- Ba2ScAuO6 in Fm-3m: r2SCAN+D3(BJ) volume 13.6 Å³ per atom
- InAl5PAs5 in Pmm2, at 2 GPa: r2SCAN volume 22.7 Å³ per atom
- Ca3PbSe4 in Pmmm: MS-PBEl volume 27.9 Å³ per atom
- LaCuHfS4 in Imma: PBEsol volume 22.4 Å³ per atom
- InNi2Sn in P4/mmm: LDA volume 14.7 Å³ per atom
- ZrTiHfN3 in Imm2: PBEsol volume 10.9 Å³ per atom
- LaYCu2 in P4/mmm: r2SCAN volume 22.4 Å³ per atom
- Mg3Ir2Ag in P4/mmm: AM05 volume 15.5 Å³ per atom
- CaCu4P2 in R-3m, -0.5% biaxial strain in the (0001) plane: HSE06 volume 15.0 Å³ per atom
- ClF in P21/c, at 6 GPa: PET-OMat-S+D3(BJ) (machine-learned potential) volume 14.9 Å³ per atom
- ZrIrAgIn in F-43m: TM volume 17.9 Å³ per atom
- ω-Ti: r2SCAN volume 17.0 Å³ per atom [experimental value: Ti (P63/mmc): volume = 17.64 Å³/atom (diffraction)]
- thortveitite (Sc2Si2O7) in C2/m, +1.2% biaxial strain in the (001) plane: SevenNet-l3i5 (machine-learned potential) volume 12.0 Å³ per atom [experimental value: unstrained Sc2Si2O7 (C2/m): volume = 11.47 Å³/atom (diffraction)]
- Pb3SnSe3Te in R3m, -2% biaxial strain in the (0001) plane: GFN1-xTB (tight binding) volume 25.6 Å³ per atom
- LiTaO3 in C2/m: r2SCAN+D3(BJ)-ATM volume 11.8 Å³ per atom [experimental value: LiTaO3 (R3c): volume = 10.57 Å³/atom (293 K, diffraction)]
- AgCuSb in F-43m: r2SCAN volume 19.5 Å³ per atom
- V2WMo in Fm-3m: PBEsol volume 14.1 Å³ per atom
- Ni4Mg2In5Sn in P-42m: HISS volume 19.1 Å³ per atom
- CsMgCuSe2 in Cmme: HSE06 volume 29.6 Å³ per atom
- HfZrTi2S8 in P3m1: rVV10 volume 21.3 Å³ per atom
- Y2O2Se in I4/mmm: MACE-MPA-0 (machine-learned potential) volume 17.9 Å³ per atom
- Sc3Br2ClI6 in Cm: HSE06+D3(BJ) volume 39.7 Å³ per atom
- TiNb2N in P4/nmm: PBEsol volume 13.7 Å³ per atom
- BaBeAsH in P3m1: PBEsol volume 17.8 Å³ per atom
- L10 FePt, +1% uniaxial strain along [100]: HSE06 volume 14.2 Å³ per atom [experimental value: unstrained FePt (P4/mmm): volume = 13.70 Å³/atom (diffraction)]
- L12 TaRh3 in Pm-3m, -1.2% uniaxial strain along [001]: r2SCAN+rVV10 volume 14.3 Å³ per atom [experimental value: unstrained TaRh3 (Pm-3m): volume = 14.38 Å³/atom (diffraction)]
- ZrSi2 in Cmcm, +3% uniaxial strain along [100]: r2SCAN volume 17.0 Å³ per atom [experimental value: unstrained ZrSi2 (Cmcm): volume = 16.79 Å³/atom (diffraction)]
- Ca2Bi3 in Immm: PET-OMat-S (machine-learned potential) volume 33.1 Å³ per atom
- ZrCoGe2 in P4/nmm: LDA volume 15.4 Å³ per atom
- TiPtPd2 in Cmcm: SOGGA11 volume 15.1 Å³ per atom
- RuPdAl2 in P4/mmm: LDA volume 13.1 Å³ per atom
- Hg5ZnSe2Te4 in P3m1: Stillinger-Weber (force field) volume 30.9 Å³ per atom